DFT results

hexagonal AlC4SiTi6 (P-6m2), -1% [11-20] uniaxial strain / DFT-PBE / average volume per atom: 12 Å³ per atom
InGaAlN3 (P3m1), at 3 GPa / AM05 / computed E_g (direct): 0.930 eV
monoclinic Hf3N4O6Zr3 (Cm), +2% [010] uniaxial strain / DFT-PBE / average volume per atom: 14 Å³ per atom
HfNb3N4 (Imm2) / PET-OMat-S (machine-learned potential) / average volume per atom: 11 Å³ per atom
M'-LuO4Ta, +0.5% [010] uniaxial strain / SevenNet-l3i5 (machine-learned potential) / strain energy: 0.083 meV atom⁻¹ / uniaxial stress (+ tensile, − compressive): 0.479 GPa
orthorhombic GeO8Si2Sn (Immm), under +3% shear between [001] and [100] / DFT-PBEsol / reciprocal of the direction-averaged inverse hole effective mass: 1.309 mₑ / strain energy: 2.764 meV atom⁻¹ / shear stress: 3.161 GPa
cubic BeCo (Pm-3m) / DFT-PBEsol (remark: without LO-TO splitting) / highest Γ-point phonon frequency: 543 1/cm
Gd4PtZn (F-43m) / PBE+U / magnetic moment: 5.0 μ_B/atom
rhombohedral CoGe4Pd (R-3m), at a pressure of 10 GPa / LAK / DOS within ~0.2 eV of E_F: 0.236 states/eV per atom
RbKHg2F6 (P4/mmm) / HSE06@PBE / computed E_g: 2.4 eV
MgSiAs2 (R-3m), +3% biaxial strain in the (0001) plane, other dimensions held / WC / DOS within ~0.2 eV of E_F: 0.483 states/eV per atom / mean Fermi speed: 5.813 10⁵ m/s
Nb3Au (Pm-3n) / PET-MAD-S 1.6 (machine-learned potential) / average volume per atom: 18 Å³ per atom; vs measured: volume 17.66 Å³/atom (diffraction)
monoclinic BiGaSe2Te (Cm) / rev-vdW-DF2 / computed E_g (direct): 0.579 eV
tetragonal GdMg2Pt9 (P4/mbm) / PBE+U / E_f: -0.5 eV per atom
hexagonal Li7Mg (P-6m2) / DFT-PBE / computed E_g: 0.0 eV
orthorhombic O16Pb3Sn9 (C222) / WC (remark: doubtful: it includes the strain energy of another functional's geometry) / E_f: -1.2 eV per atom